DFT results

compound & symmetry & method & remark & atomic volume [Å^3/atom] & measured \\
\hline
beta-germanium disulfide & - & r²SCAN+rVV10 & - & 25.8 & volume = 25.78 Å³/atom (diffraction) \\
Pb2MnO4 & P-421c & revPBE & - & 16.4 & volume = 14.98 Å³/atom (diffraction) \\
C15 YRh2 & - & optB86b-vdW & - & 17.5 & volume = 17.49 Å³/atom (diffraction) \\
YCu2 & Imma & optB86b-vdW & - & 17.6 & volume = 18.07 Å³/atom (diffraction) \\
Tl2Cu2SnS4 & Ibam & r²SCANh & - & 23.0 & volume = 22.58 Å³/atom (175 K, diffraction) \\
body-centered tetragonal niobium dioxide & I41/a, No. 88 & rev-vdW-DF2 & - & 11.8 & volume = 11.59 Å³/atom (diffraction) \\
rhombohedral potassium iodate & R3m, No. 160 & BLYP & - & 20.5 & KIO3 (P1): volume = 17.78 Å³/atom (diffraction) \\
cubic silicon hexaboride & - & PBE & - & 10.1 & volume = 10.06 Å³/atom (diffraction) \\
barium azide (Ba(N3)2) & P21/m, No. 11 & r²SCAN+D3 & - & 16.0 & - \\
PbVO2(SeO3)F & Pbca, No. 61 & MS2 & - & 14.4 & volume = 14.46 Å³/atom (293 K, diffraction) \\
orthorhombic yttrium fluoride & - & r2SCAN & - & 12.0 & volume = 11.96 Å³/atom (diffraction) \\
kyawthuite (bismuth antimonate) & - & r²SCAN+D4 & - & 12.9 & volume = 12.86 Å³/atom (293 K, diffraction) \\
InSb2Se4Br & C2/m, No. 12 & vdW-DF2 & - & 32.0 & volume = 27.35 Å³/atom (293 K, diffraction) \\
wolframite-type magnesium molybdate & - & PBEsol & - & 10.9 & MgMoO4 (C2/m): volume = 13.23 Å³/atom (293 K, diffraction) \\
Ru2Ge3 & P-4c2 & r²SCAN+D4 & - & 15.1 & volume = 14.76 Å³/atom (diffraction) \\
lanthanum copper oxyselenide (LaCuOSe) & P4/nmm, No. 129 & RPBE & - & 19.0 & volume = 18.19 Å³/atom (diffraction) \\
hcp Zn & P63/mmc & vdW-DF-cx & - & 14.4 & volume = 15.21 Å³/atom (diffraction) \\
chalcopyrite AGSe & - & PBE0 & - & 25.1 & volume = 24.26 Å³/atom (diffraction) \\
K2Hg3Sn2S8 & Aea2, No. 41 & r²SCAN+D3 & - & 27.2 & volume = 27.20 Å³/atom (293 K, diffraction) \\
dithallium tritelluride (Tl2Te3) & Cc, No. 9 & r²SCAN-L & - & 37.0 & volume = 32.91 Å³/atom (diffraction) \\
matlockite-type SrClF & P4/nmm & r2SCAN & - & 19.8 & volume = 19.74 Å³/atom (diffraction) \\
LuNiSi3 & Cmmm & vdW-DF2 & - & 16.9 & - \\
cubic Y2O3 & Ia-3 & PBE+D3 & - & 14.9 & volume = 15.07 Å³/atom (298 K, diffraction) \\
KBiSe2 & R-3m, No. 166 & MS2 & - & 30.1 & volume = 30.22 Å³/atom (298 K, diffraction) \\
perovskite KCoF3 & Pm-3m & PBE0 & - & 13.6 & volume = 13.49 Å³/atom (diffraction) \\
Dy2O3 & Ia-3 & revPBE & - & 15.5 & volume = 15.01 Å³/atom (diffraction) \\
Nb3Se5Cl7 & P21/m, No. 11 & r2SCAN & - & 27.0 & volume = 24.81 Å³/atom (diffraction) \\
molybdenum borocarbide (Mo2BC) & Cmcm, No. 63 & LAK & - & 10.6 & - \\
Na2ZnGe2S6 & Cc, No. 9 & AM05 & it relaxed far from the starting structure & 24.0 & volume = 22.68 Å³/atom (293 K, diffraction) \\
Ba3Bi2TeO9 & P-3c1 & PBEsol & - & 16.2 & volume = 16.41 Å³/atom (diffraction) \\
B1 sodium iodide & - & PET-OMat (a learned potential that was trained on PBE), at its own relaxed structure and not DFT's & - & 34.9 & volume = 33.90 Å³/atom (diffraction) \\
orthorhombic LaScO3 & Pnma & r²SCAN+D4 & - & 13.2 & volume = 13.31 Å³/atom (diffraction) \\